According to r²SCAN, hexagonal Nb3 O6 Sc1 (space group P-62m, #189) has a volume of 12 Å³ per atom.

According to r2SCAN+rVV10, hexagonal Ba1 Cu2 (space group P6/mmm, #191) has a volume of 24 Å³ per atom.

According to r2SCAN+U, BiCu7O12 (space group Im-3) has a volume of 10 Å³ per atom.

According to r²SCAN, orthorhombic Al31 Fe8 Ir3 Os5 (space group Pmm2, #25) has a volume of 13 Å³ per atom.

At the r²SCAN level, trigonal Hf1 N2 Zn1 (space group P3m1, #156) shows a volume of 12 Å³ per atom.

According to r2SCAN+rVV10, orthorhombic Rb2 Te5 (space group P212121, #19) has a volume of 39 Å³ per atom.

According to r2SCAN+rVV10, monoclinic In1 Se4 Zr2 (space group P2/m, #10) has a volume of 28 Å³ per atom.

According to r2SCAN+rVV10, tetragonal Cd2 Mg1 Sb6 (space group I4122, #98) has a volume of 31 Å³ per atom.

At the HSE level, Ba3Ga3N5 (space group C2/c) shows a volume of 17 Å³ per atom. Measurements on it find a volume of 17.38 Å³/atom (293 K, diffraction).

At the HSE06+D3 level, gamma′-GaSe (space group R-3m) shows a volume of 24 Å³ per atom. In experiments on GaSe (P63/mmc), the volume is 24.13 Å³/atom (diffraction).

At the vdW-DF3-opt2 level, NbTeS4 (space group P21/c) shows a volume of 25 Å³ per atom.

According to r2SCAN+rVV10, rhombohedral Ac2 Pb1 Se1 (space group R-3m, #166) has a volume of 36 Å³ per atom.